Simulation summary

[GGA-PBEsol] rhombohedral AlHgN₃O₆ (space group No. 146): computed band-gap energy = 2.35 eV
[MS1] orthorhombic AlMo₃ (space group No. 71): average volume per atom = 15.3 Å³/atom
[rVV10] triclinic C₄H₁₂I₆O₄Ta₂ (space group No. 2): computed band-gap energy = 1.41 eV
[MACE-MPA-0 (machine-learned potential)] Mg6ZnAl (space group Cmmm), Cmmm order: vt (polycrystal) = 2.936 km/s, Debye temperature from elastic constants = 355.6 K
[GGA-PBEsol] KTlO (space group C2/m), -1.2% uniaxial strain along [010]: lowest Γ-point phonon frequency excluding acoustic modes (imaginary reported as negative) = 51.03 cm⁻¹, average electronic part of the relative permittivity = 5.203, static refractive index n(0) averaged over directions = 2.281
[r²SCAN] Pt2Mo-type VNi2 (space group Immm), +3.6% biaxial strain in the (001) plane: cell parameter a = 2.593 Å, b-axis lattice constant = 3.658 Å, c-axis length = 7.361 Å, crystal density = 8.007 g/cm3, nearest-neighbor distance averaged over all atoms = 2.432 Å, minimum distance from Ni to its nearest neighbors = 2.432 Å [expt.: VNi2 (Immm): a = 2.559, b = 3.549, c = 7.641 Å (diffraction, on the paper's own axes)]
[HSE] Hf2MnRh (space group P4/mmm) (remark: doubtful): mean Fermi velocity ⟨vF⟩ = 6.143 10⁵ m/s
[HSE] monoclinic Bi₃LiO₈ (space group No. 12) (remark: doubtful): computed lowest direct bandgap = 0.988 eV
[LAK] Ti2PSb (space group P63/mmc), -2% uniaxial strain along [11-20]: average volume per atom = 18.3 Å³/atom
[HSE] alpha-BiO₄Ta: computed band-gap energy = 4.43 eV [expt.: BiO4Ta (phase not stated): band gap 2.7 eV]
[HSE] orthorhombic Cu₄Ni₃Ru (space group No. 35): mean density of states in a window of roughly ±0.2 eV centred on EF = 0.259 states/eV per atom, spin polarization near the Fermi level = -12.98 %, largest single-site spin moment (m_max) = 1.639 μB
[r²SCAN] Be2IrZnO6 (space group R-3): crystal density = 6.515 g/cm3, nearest-neighbor distance averaged over all atoms = 1.644 Å, cell parameter a = 4.834 Å, c-axis length = 14.04 Å, mean Be-site bond distance (CN = 6) = 2.182 Å